DFT-PBEsol gives hexagonal LiNaTe₂ [P6₃/mmc] an a of 4.775 angstrom, a unit-cell parameter c of 11.11 angstrom, a ρ of 4.318 g/cm³, an average distance from each atom to its closest neighbor of 2.989 angstrom, a d_min(Li–first shell) of 3.061 angstrom and a maximum first-shell Li–neighbour separation r_max of 3.061 angstrom.
DFT-PBE gives orthorhombic O₅Ta₂ [Pmmn] (-0.5% biaxial strain in the (001) plane) an a of 3.850 angstrom, a b-axis length of 13.06 angstrom, a unit-cell parameter c of 3.917 angstrom, a ρ of 7.451 g/cm³, an average distance from each atom to its closest neighbor of 1.911 angstrom and a d_min(Ta–first shell) of 1.870 angstrom. Experimentally, unstrained O5Ta2 (rhombic) has a density of 8.2 g/cm³.
PBE+D3(BJ) gives Mo3ReS4Se4 [P3m1] (at 4 GPa) an a of 3.157 angstrom, a unit-cell parameter c of 23.91 angstrom, a ρ of 7.387 g/cm³, an average distance from each atom to its closest neighbor of 2.437 angstrom, a d_min(Mo–first shell) of 2.387 angstrom and a maximum first-shell Mo–neighbour separation r_max of 2.506 angstrom.
DFT (r2SCAN) gives tetragonal MoO₆Te [P4/mbm] an a of 5.212 angstrom, a unit-cell parameter c of 7.558 angstrom, a ρ of 5.169 g/cm³, an average distance from each atom to its closest neighbor of 1.894 angstrom, a d_min(Te–first shell) of 1.889 angstrom and a maximum first-shell Te–neighbour separation r_max of 1.907 angstrom.
DFT-PBEsol predicts that orthorhombic GaS₆Ti₂Tl [Pmm2] (-1.6% biaxial strain in the (001) plane) has an a of 4.707 angstrom.
DFT-PBE predicts that Mn20Al3B6 [Fm-3m] has an a of 10.60 angstrom.
DFT-PBEsol predicts that Ba2ZrTiO6 [Pmm2] (at 6 GPa) has an a of 4.053 angstrom, a b-axis length of 8.019 angstrom, a unit-cell parameter c of 4.089 angstrom, a ρ of 6.369 g/cm³, an average distance from each atom to its closest neighbor of 2.121 angstrom and a shortest interatomic distance involving Ti of 1.839 angstrom.
DFT-PBE predicts that rhombohedral AlB₄N₄P [R3m] (-0.75% biaxial strain in the (0001) plane) has an a of 2.800 angstrom, a unit-cell parameter c of 35.01 angstrom, a ρ of 3.296 g/cm³, an average distance from each atom to its closest neighbor of 1.627 angstrom, a d_min(P–first shell) of 1.823 angstrom and a maximum first-shell P–neighbour separation r_max of 1.976 angstrom.
DFT (r2SCAN) gives zinc-blende AlAs [F-43m] an a of 5.677 angstrom, a ρ of 3.699 g/cm³ and an average distance from each atom to its closest neighbor of 2.458 angstrom. Experimentally, it has a = 5.66 Å (cubic, single crystal, 300 K) and a density of 3.7 g/cm³ (zincblende, 298 K).
DFT-PBEsol predicts that tetragonal I₂Li₄Se₂Sr [P4/mmm] (-1% uniaxial strain along [110]) has an a of 4.662 angstrom, a unit-cell parameter c of 11.30 angstrom, a ρ of 3.565 g/cm³, an average distance from each atom to its closest neighbor of 2.670 angstrom, a d_min(Se–first shell) of 2.466 angstrom and a maximum first-shell Se–neighbour separation r_max of 2.466 angstrom.
DFT-PBE predicts that Al4P3As [R3m] (-1% uniaxial strain along [1-100]) has an a of 3.906 angstrom, a unit-cell parameter c of 38.60 angstrom, a ρ of 2.676 g/cm³, an average distance from each atom to its closest neighbor of 2.391 angstrom, a d_min(P–first shell) of 2.383 angstrom and a maximum first-shell P–neighbour separation r_max of 2.397 angstrom.
DFT-PBEsol gives cubic AgCdSb [F4̄3m] an a of 6.539 angstrom, a ρ of 8.126 g/cm³ and an average distance from each atom to its closest neighbor of 2.831 angstrom.
DFT-PBEsol gives O3-NaO₂Rh (+3% biaxial strain in the (0001) plane) an a of 3.216 angstrom, a unit-cell parameter c of 14.84 angstrom, a ρ of 5.919 g/cm³, an average distance from each atom to its closest neighbor of 2.163 angstrom, a d_min(Na–first shell) of 2.407 angstrom and a maximum first-shell Na–neighbour separation r_max of 2.407 angstrom. Experimentally, unstrained NaO2Rh (R-3m) has a = 3.097, c = 15.527 Å (diffraction).
PBE+D3(BJ) gives GdOBr [P4/nmm] (-1% biaxial strain in the (001) plane) an a of 3.853 angstrom, a unit-cell parameter c of 8.105 angstrom, a ρ of 6.986 g/cm³, an average distance from each atom to its closest neighbor of 2.561 angstrom, a d_min(Br–first shell) of 3.161 angstrom and a maximum first-shell Br–neighbour separation r_max of 4.135 angstrom. As measured, unstrained GdOBr (P4/nmm) has a = 3.895, c = 8.116 Å.
DFT-PBE gives BaCu2SnSe4 [Ama2] (-0.8% biaxial strain in the (100) plane) an a of 11.29 angstrom, a b-axis length of 11.34 angstrom, a unit-cell parameter c of 6.794 angstrom, a ρ of 5.343 g/cm³, an average distance from each atom to its closest neighbor of 2.586 angstrom and a d_min(Se–first shell) of 2.442 angstrom. In the lab, BaCu2SnSe4 (Ama2) shows a = 11.121, b = 11.237, c = 6.753 Å (298 K, diffraction, on the paper's own axes). In the lab, unstrained BaCu2SnSe4 (orthorhombic, Ama2) shows a density of 5.555 g/cm³ (X-ray density).
PBE+D3(BJ) predicts that monoclinic MoSe₅Te₃W₃ [Pm] has an a of 5.816 angstrom, a b-axis length of 3.361 angstrom, a unit-cell parameter c of 13.17 angstrom, a ρ of 9.191 g/cm³, an average distance from each atom to its closest neighbor of 2.583 angstrom and a β angle of the conventional unit cell of 90.01 deg.
DFT-PBE gives rutile-type F₂Zn (+1.5% uniaxial strain along [001]) an a of 4.764 angstrom, a unit-cell parameter c of 3.227 angstrom, a ρ of 4.688 g/cm³, an average distance from each atom to its closest neighbor of 2.050 angstrom, a d_min(F–first shell) of 2.050 angstrom and a maximum first-shell F–neighbour separation r_max of 2.084 angstrom. Experimentally, unstrained F2Zn (P42/mnm) has a = 4.715, c = 3.131 Å. Experimentally, unstrained F2Zn (tetragonal, P42/mnm) has a density of 4.84 g/cm³.
DFT (r2SCAN) gives orthorhombic Hf₃O₈Zr [Cmmm] (at 5 GPa) an a of 7.097 angstrom, a b-axis length of 10.04 angstrom, a unit-cell parameter c of 3.549 angstrom, a ρ of 9.915 g/cm³, an average distance from each atom to its closest neighbor of 2.168 angstrom and a d_min(Hf–first shell) of 2.164 angstrom.
DFT-PBE gives monoclinic NbO₅Ta [P2₁/m] (+1.6% biaxial strain in the (001) plane) an a of 4.013 angstrom, a b-axis length of 3.917 angstrom, a unit-cell parameter c of 12.90 angstrom, a ρ of 5.794 g/cm³, an average distance from each atom to its closest neighbor of 1.885 angstrom and a d_min(Nb–first shell) of 1.781 angstrom.
DFT-PBE predicts that tetragonal Al₂B₃Sb₅ [I4̄m2] (-0.5% biaxial strain in the (001) plane) has an a of 3.946 angstrom, a unit-cell parameter c of 29.11 angstrom, a ρ of 5.093 g/cm³, an average distance from each atom to its closest neighbor of 2.404 angstrom, a d_min(Al–first shell) of 2.620 angstrom and a maximum first-shell Al–neighbour separation r_max of 2.620 angstrom.
PBE+U gives Ag2Mn3VO8 [P31c] an a of 6.311 angstrom and a unit-cell parameter c of 9.857 angstrom.
PBE+U predicts that honeycomb layered BiNa₃Ni₂O₆ has an a of 5.469 angstrom, a b-axis length of 9.477 angstrom, a unit-cell parameter c of 5.744 angstrom and a β angle of the conventional unit cell of 108.3 deg. Experiment gives BiNa3Ni2O6 (C2/m) a = 5.4, b = 9.352, c = 5.68 Å (diffraction refinement in C2/m, on the paper's own axes).
DFT-PBEsol gives GeV3C3Sn [Pmm2] (at 4 GPa) an a of 3.284 angstrom, a b-axis length of 6.679 angstrom, a unit-cell parameter c of 5.066 angstrom, a ρ of 5.681 g/cm³, an average distance from each atom to its closest neighbor of 2.003 angstrom and a d_min(C–first shell) of 1.903 angstrom.
DFT-PBEsol predicts that rhombohedral AsS₃Tl₃ [R3m] has an a of 9.445 angstrom, a unit-cell parameter c of 6.976 angstrom, a ρ of 7.249 g/cm³ and an average distance from each atom to its closest neighbor of 2.586 angstrom. Experimentally, it has a = 9.571, c = 6.989 Å (ellisite, hexagonal axes, X-ray diffraction) and a density of 7.04 g/cm³ (ellisite, X-ray density, X-ray diffraction).